compound & symmetry & system & theory & remark & result & measured \\
\hline
cubic Cr$_2$AgS$_4$ & Fd$\bar{3}$m, no. 227 & tetrahedral magnetic structure & PBEsol & - & maximum spin magnetic moment on a single atom 2.522 Bohr magnetons; energy relative to the ferromagnetically initialized state 107.5 meV per Cr atom & - \\
monoclinic sodium nickelate & - & - & LDA+U & - & maximum spin magnetic moment on a single atom 1.044 Bohr magnetons & ordered moment = 1 μB (monoclinic Jahn-Teller distorted layered structure, powder, for Ni, neutron diffraction) \\
Ce2PdPt5Al4 & Cmmm & on the lattice of Ca2PdPt5Al4 & rev-vdW-DF2+SOC & - & maximum spin magnetic moment on a single atom 0.670 Bohr magnetons; largest orbital moment magnitude on any atom 0.762 Bohr magnetons & - \\
perovskite ScVO$_3$ & - & +1% [010] uniaxial strain, lateral dimensions fixed & HSE06 & - & maximum spin magnetic moment on a single atom 1.619 Bohr magnetons & - \\
trigonal CsYMnCl$_6$ & P$\bar{3}$1c, no. 163 & - & BEEF-vdW & - & maximum spin magnetic moment on a single atom 4.495 Bohr magnetons & - \\
MnHg3Se4 & P-43m & spins ferromagnetic & PBEsol+SOC & - & maximum spin magnetic moment on a single atom 4.138 Bohr magnetons; largest orbital moment magnitude on any atom 0.012 Bohr magnetons & - \\
trigonal LaMnSbO$_6$ & P312, no. 149 & (0001) plane strained biaxially by +2%, remaining dimensions unchanged & HISS & - & maximum spin magnetic moment on a single atom 2.857 Bohr magnetons & - \\
trigonal MnAs$_2$O$_6$ & P$\bar{3}$1m, no. 162 & ↑↑ spin arrangement & LDA (VWN)+U & - & maximum spin magnetic moment on a single atom 4.552 Bohr magnetons & - \\
tetragonal Ce$_2$O$_2$Te (cerium oxytelluride) & I4/mmm, no. 139 & - & HSE06 & - & maximum spin magnetic moment on a single atom 0.908 Bohr magnetons & - \\
Ba2MnO3 & P-3m1 & at 8 GPa & HSE03 & - & maximum spin magnetic moment on a single atom 4.568 Bohr magnetons & - \\
hexagonal VTe$_2$ (vanadium ditelluride) & P6$_3$mc, no. 186 & under 1 GPa & rev-vdW-DF2+SOC & doubtful & maximum spin magnetic moment on a single atom 0.745 Bohr magnetons & - \\
CuMoO4 & Cmcm & +0.8% uniaxial strain along [100] & optB88-vdW & - & maximum spin magnetic moment on a single atom 0.585 Bohr magnetons & - \\
monoclinic FeIr$_2$ & C2/m, no. 12 & ↑↑ spin arrangement & PBEsol & - & maximum spin magnetic moment on a single atom 2.066 Bohr magnetons; N(E) within ~0.4 eV of E$_F$ 1.148 states/eV per atom; spin polarization P close to the Fermi level 10.48 % & - \\
rhombohedral Co$_2$CrGaO$_6$ & R3, no. 146 & - & LDA & - & maximum spin magnetic moment on a single atom 2.361 Bohr magnetons & - \\
rhombohedral MgCrF$_6$ & R$\bar{3}$, no. 148 & - & OFR2 & - & maximum spin magnetic moment on a single atom 1.855 Bohr magnetons & - \\
trigonal Pb$_2$NiF$_6$ & P$\bar{3}$m1, no. 164 & cell parameters taken from Ba$_2$NiF$_6$ & MN15 & - & maximum spin magnetic moment on a single atom 1.749 Bohr magnetons & - \\
K3CrO4 & I-42m & - & MGGAC & - & maximum spin magnetic moment on a single atom 0.941 Bohr magnetons & - \\
orthorhombic ZrCrSb & Pnma, no. 62 & under uniaxial strain of -0.8% in the [010] direction & TM & - & maximum spin magnetic moment on a single atom 3.014 Bohr magnetons & - \\
Ba5V5O14 & P-3m1 & - & HSE06 & - & maximum spin magnetic moment on a single atom 2.190 Bohr magnetons & - \\
trigonal Eu$_2$SiN$_2$O$_2$ & P$\bar{3}$m1, no. 164 & under 2 GPa & PBEsol+U+SOC & - & maximum spin magnetic moment on a single atom 5.881 Bohr magnetons; largest orbital moment magnitude on any atom 1.366 Bohr magnetons & - \\
tetragonal Pb$_2$RuTaO$_6$ & P4/mmm, no. 123 & - & HSE06 & - & maximum spin magnetic moment on a single atom 0.769 Bohr magnetons & - \\
monoclinic NiBiF$_5$ & C2/c, no. 15 & ↑↑ spin arrangement & HSE06 & - & maximum spin magnetic moment on a single atom 1.799 Bohr magnetons & - \\
BaLaFeSnO6 & Pc & spins ferromagnetic & vdW-DF2 & - & maximum spin magnetic moment on a single atom 4.005 Bohr magnetons & - \\
rhombohedral NiZrO$_3$ & R$\bar{3}$, no. 148 & - & HSE06 & - & maximum spin magnetic moment on a single atom 1.738 Bohr magnetons & - \\